First-principles data

GGA-PBEsol predicts that Ga replacing Ge (4-fold site) in Ir4La2Ge3Si (C222, No. 21) (1/9 substitution) has a density of electronic states g(E) within roughly 0.4 eV on either side of the Fermi level of 0.546 states/eV per atom.
GGA-PBEsol predicts that GaPt6Y (P4/mmm, No. 123) has a density of electronic states g(E) within roughly 0.4 eV on either side of the Fermi level of 0.587 states/eV per atom.
vdW-DF gives Ga substituting for Si in LaIrSiN (P4/nmm) (1 in 8) a density of electronic states g(E) within roughly 0.4 eV on either side of the Fermi level of 0.337 states/eV per atom.
SOGGA predicts that a neutral missing W atom (site 1 of 2) in Co12W2NbTa (P3m1, No. 156) (48 atoms/cell) has a density of electronic states g(E) within roughly 0.4 eV on either side of the Fermi level of 1.115 states/eV per atom, a spin polarisation near the Fermi level of -16.74 %, a total magnetic moment per cell of 15.55 μ_B and a maximum atom-resolved spin moment of 1.067 μ_B.
r²SCAN gives Ni5Pd2PtSi4 (Pm, No. 6) a density of electronic states g(E) within roughly 0.4 eV on either side of the Fermi level of 0.251 states/eV per atom.
TPSS gives D019 Ir3Mo a density of electronic states g(E) within roughly 0.4 eV on either side of the Fermi level of 0.639 states/eV per atom.
GGA-PBEsol gives V2Nb2CN3 (P3m1, No. 156) a density of electronic states g(E) within roughly 0.4 eV on either side of the Fermi level of 0.414 states/eV per atom.
HSE gives Sn substituting for Pt in A15 Cr3Pt (Pm-3n) (1 in 8) (remark: doubtful: the cells may differ in a second way, such as a distortion that only some of them made, so their differences needn't come from the stated change) a density of electronic states g(E) within roughly 0.4 eV on either side of the Fermi level of 0.813 states/eV per atom.
DFT-LDA gives a neutral Sr-on-Ba antisite in SrBa (P6_3/mmc, No. 194) (36 atoms/cell) a density of electronic states g(E) within roughly 0.4 eV on either side of the Fermi level of 1.578 states/eV per atom.
GGA-PBEsol predicts that P replacing C (site 1 of 2) in AlNb4C3 MAX phase (with 16.7% phosphorus) has a density of electronic states g(E) within roughly 0.4 eV on either side of the Fermi level of 0.415 states/eV per atom.
GGA-PBEsol gives YRuO3 (Pnma) a density of electronic states g(E) within roughly 0.4 eV on either side of the Fermi level of 0.576 states/eV per atom, a spin polarisation near the Fermi level of -31.01 % and a maximum atom-resolved spin moment of 0.586 μ_B. In experiments on it, the ordered moment is 0.33 μB (for Ru, 1.7 K, neutron powder diffraction).
r²SCAN predicts that vanadium replacing Zr (site 1 of 2) in AlInZr2 (I-4m2, No. 119) (1/18 substitution) has a density of electronic states g(E) within roughly 0.4 eV on either side of the Fermi level of 0.567 states/eV per atom.
rVV10 predicts that Sn2Ti2TaSe10 (C2/m, No. 12) has a density of electronic states g(E) within roughly 0.4 eV on either side of the Fermi level of 0.406 states/eV per atom, a G_VRH of 18.52 GPa, a polycrystalline Young's modulus (Hill) of 47.78 GPa and a Poisson's ratio from the Hill-averaged bulk and shear moduli of 0.290.
HSE gives In3PdRh2Mg3 (P-62m, No. 189) a density of electronic states g(E) within roughly 0.4 eV on either side of the Fermi level of 0.352 states/eV per atom.
WC predicts that Sc3MgN (P1, No. 1) has a density of electronic states g(E) within roughly 0.4 eV on either side of the Fermi level of 0.984 states/eV per atom.
r²SCAN predicts that La replacing Sr (next to 3 Mg and 9 Sr) in MgSr5 (R32, No. 155) (1/20 substitution) has a density of electronic states g(E) within roughly 0.4 eV on either side of the Fermi level of 1.257 states/eV per atom.
HSE predicts that a neutral S-on-Sn antisite in a sheet of NbSn2S6 (27-atom cell) has a density of electronic states g(E) within roughly 0.4 eV on either side of the Fermi level of 0.204 states/eV per atom.
GGA-PBEsol predicts that a neutral Ni vacancy in MoPtNi2 (I4/mmm) (32-atom cell) has a density of electronic states g(E) within roughly 0.4 eV on either side of the Fermi level of 0.855 states/eV per atom.
DFT-LDA gives GeSi2C2Sn (P6_3mc, No. 186) (remark: doubtful) a density of electronic states g(E) within roughly 0.4 eV on either side of the Fermi level of 0.122 states/eV per atom.
optB88-vdW predicts that Sr2AuAl7 (P4mm) has a density of electronic states g(E) within roughly 0.4 eV on either side of the Fermi level of 0.301 states/eV per atom.
WC gives RuPtCuAl (Pmmm) a density of electronic states g(E) within roughly 0.4 eV on either side of the Fermi level of 0.737 states/eV per atom.
HSE gives a neutral missing Zn atom (next to 4 Al and 8 Zn) in AlZn7 (C2/m, No. 12) (32 atoms/cell) a density of electronic states g(E) within roughly 0.4 eV on either side of the Fermi level of 0.278 states/eV per atom.
r2SCAN-L gives Se replacing S (site 2 of 5) in W3TaS5Te3 (Pm, No. 6) (1/10 substitution) a density of electronic states g(E) within roughly 0.4 eV on either side of the Fermi level of 0.336 states/eV per atom.
MS0 gives In3N2As (Cm) a density of electronic states g(E) within roughly 0.4 eV on either side of the Fermi level of 0.073 states/eV per atom.